Computed values

Task: estimate the DFT (r2SCAN) result for ScSnTaO6 (P4_2nm, no. 102).
Answer: Ta-site Vzz 14.3 ×10²¹ V/m², asymmetry parameter of the electric field gradient at Ta 1, magnitude of e²qQ/h at the Ta site 1099 MHz and highest Ta NQR frequency 210 MHz

Task: estimate the r²SCAN+rVV10 result for Cs2Na2P2S6 (C2/m).
Answer: me* along b 0.49 m_0, effective electron mass at 10° to the ab-plane normal 0.79 m_0 and electron m* at 10° relative to the a axis 1.1 m_0

Task: estimate the r²SCAN + spin-orbit coupling result for antimony selenoiodide (P2_1/m, no. 11).
Answer: bandgap (r2SCAN, SOC included) 1.00 eV
As measured, SbSeI (Pnma) has a band gap of 1.71 eV.

Q: What does DFT (r2SCAN) give for TbNiGa (Pnma, no. 62)?
A: The intraband plasma frequency is 3.40 eV, the root mean square (RMS) electron velocity on the Fermi surface is 3.67 ×10⁵ m/s, the resistivity–mean free path product (ρλ) is 16.8 ×10⁻¹⁶ Ω m², the smallest intraband plasma frequency is 2.85 eV, the max. plasma freq. is 3.84 eV and the resistivity scaling figure of merit ρλ for the best axis is 13.6 ×10⁻¹⁶ Ω m².

Task: estimate the DFT (r2SCAN) result for Ho2Re3Si5 (P4/mnc, no. 128).
Answer: N(EF) with SOC 0.36 per eV per atom

Q: What does DFT (r2SCAN) give for Y4GeAs3 (Pm-3m, no. 221)?
A: The Bader volume averaged over Y sites is 15.9 Å3, the Bader volume averaged over Ge sites is 33.8 Å3 and the Bader volume averaged over As sites is 33.8 Å3.

Q: What does r²SCAN+rVV10 give for RbCrP2Se4S3 (C2)?
A: The electron DOS effective mass is 5.9 m_0, the conduction-band effective DOS at 300 K is 3.6e+20 cm⁻³, the energy offset of the next same-spin conduction band is 0.04 eV, the effective mass of a hole (m*h) is 3.8 m_0, the valence band DOS mass is 3.9 m_0 and the effective DOS Nv (T = 300 K) is 1.9e+20 cm⁻³.

Task: estimate the r²SCAN+rVV10 result for C16H12BrFO2S (P-1, no. 2).
Answer: average Bader charge of C 0.06 e, average Bader charge of H 0.07 e, average Bader charge of O -1.24 e, average Bader charge of S 1.41 e, average Bader charge of Br -0.10 e and average Bader charge of F -0.69 e

Q: What does r²SCAN+rVV10 shifted to the HSE06 gap give for CsRbPtH2 (R3m, no. 160)?
A: The optical absorption edge at 1 μm⁻¹ (direct transitions only) is 3.37 eV, the theoretical absorption onset energy minus bandgap is 0.14 eV, the optical absorption edge at 10 μm⁻¹ (direct transitions only) is 3.53 eV, the direct contribution to the absorption coefficient at 589 nm is 0.00 per μm and the theoretical maximum power conversion efficiency of a 0.5 μm thick solar cell from direct absorption is 1.8 %.

Q: What does r²SCAN+rVV10 shifted to the HSE06 gap give for C35H24Cu2N2O14 (P-1)?
A: The long-wavelength limit of the optical refractive index n∞ is 1.63, the electronic dielectric constant is 2.67, the index of refraction at 589 nm is 1.66, the birefringence in the long-wavelength limit is 0.121, the Δn(589 nm) is 0.125 and the Vd is 41.

Task: estimate the DFT (r2SCAN) result for LaMnAlGe2 (I-4m2, no. 119).
Answer: volume 19.8 Å³/atom

Task: estimate the r²SCAN+rVV10 result for C4H8Li2O8 (P-1, no. 2).
Answer: effective hole mass 2° away from the [1−1−1] direction 1.2 m_0 and effective hole mass 22° away from the [11−1] direction 30 m_0

Q: What does r²SCAN+rVV10 give for KNpSn2Cl8 (P-1, no. 2)?
A: The effective DOS Nv (T = 300 K) is 1.1e+21 cm⁻³, the separation of the two highest valence bands in the VBM spin channel is 0.08 eV and the absolute energy difference between the majority- and minority-spin VBMs is 1.43 eV.

Task: estimate the r²SCAN+U+rVV10 result for Cs2SrTiCl6 (Fm-3m, no. 225).
Answer: separation of the two highest valence bands in the VBM spin channel 0.00 eV

Q: What does r²SCAN+rVV10 give for C14H14N4O6 (P-1, no. 2)?
A: The Bader volume averaged over C sites is 8.3 Å3, the Bader volume averaged over H sites is 3.7 Å3, the Bader volume averaged over O sites is 16.5 Å3 and the Bader volume averaged over N sites is 14.2 Å3.

Q: What does DFT (r2SCAN) give for Pd6AgAu5 (Cmmm, no. 65)?
A: The Bader volume averaged over Pd sites is 15.3 Å3, the Bader volume averaged over Ag sites is 15.3 Å3 and the Bader volume averaged over Au sites is 17.6 Å3.